Calculated properties

Q: What does r2SCAN+D3(BJ) give for rhombohedral C1 Ga2 S1 in R3m (-2% uniaxial deformation along [0001])?
A: The volume per atom is 16 Å³ per atom.

Task: estimate the EAM (force field) result for tetragonal Co6 Fe6 Ni1 Pt1 in P4mm ((100)-plane biaxial strain: -0.5%).
Answer: volume per atom 11 Å³ per atom

Q: What does PET-OMat-S (machine-learned potential) give for tetragonal Al1 C2 Ga1 Sc6 in P4/mmm?
A: The volume per atom is 18 Å³ per atom.

Q: What does WC give for Ba2ScGaO4F2 in I4/mmm?
A: The volume per atom is 14 Å³ per atom.

Q: What does PET-MAD-S 1.6 (machine-learned potential) give for rhombohedral Mg1 Te2 Zn1 in R3m (at a pressure of 0.5 GPa)?
A: The volume per atom is 31 Å³ per atom.

Task: estimate the GGA-PBEsol result for V2CSi in R-3m (+2.25% biaxial strain in the (0001) plane).
Answer: volume per atom 12 Å³ per atom

Q: What does PET-OMat-S+D3(BJ) (machine-learned potential) give for tetragonal As1 Bi1 O6 Sr2 in I4/m ((001)-plane biaxial strain: -1.5%)?
A: The volume per atom is 14 Å³ per atom.

Q: What does GGA-PBE give for MnP-type WP in Pnma (+1.5% biaxial strain in the (001) plane)?
A: The volume per atom is 15 Å³ per atom.
Experimentally, unstrained WP (Pnma) has a volume of 14.39 Å³/atom (diffraction).